Simulation summary

| formula | symmetry | case | theory | result | experimental value |
|---|---|---|---|---|---|
| layered hexagonal AlN | - | (0001)-oriented surface, 8.4 Å slab | HSE06@PBE | electron affinity 1.8 eV | AlN (phase not stated): electron affinity 1.9 eV (clean surface, approximate) |
| δ′-Ti2N | I41/amd | (110) surface, 7.3 Å film | vdW-DF-cx | electronic density of states near the Fermi level (within about 0.2 eV) 0.938 states/eV per atom | - |
| InS | Fm-3m | - | PET-MAD-S 1.6 (machine-learned potential) | mean atomic volume 22 Å³ per atom | InS (Pnnm): volume 23.29 Å³/atom (diffraction) |
| ordered WS$_{1.5}$Se$_{0.5}$ | P2$_1$/m | sheet, 1 monolayer | HSEsol | theoretical lowest direct bandgap 2.435 eV | - |